Simulation summary

## Sc₄TeSe₅ (space group C2, monoclinic)
MACE-MPA-0 (machine-learned potential) results
mean atomic volume: 26 Å3/atom

## SnNb₂Ca₂Ge (space group Cmcm, orthorhombic), uniaxially strained by +1% along [010]
HSE06 results
calculated Eg: 0.0 eV

## Al₂Ga₅As₄P₃ (space group R3m, rhombohedral)
r2SCAN results
mean atomic volume: 22 Å3/atom

## C₁₈H₂₂Al₂O₄Se₂ (space group P1̄, triclinic), pressure: 4 GPa
HSE06+D3 results
cell length a: 6.914 Å
b: 7.449 Å
length of lattice vector c: 9.060 Å
crystal density: 1.986 g/cc
average nearest-neighbor distance ⟨dNN⟩: 1.181 Å
shortest center-to-vertex distance in the Se coordination polyhedron: 1.876 Å
expt.: C18H22Al2O4Se2 (P-1): a = 7.582, b = 7.859, c = 9.786 Å (single crystal, 163 K, single-crystal X-ray diffraction, on the paper's own axes)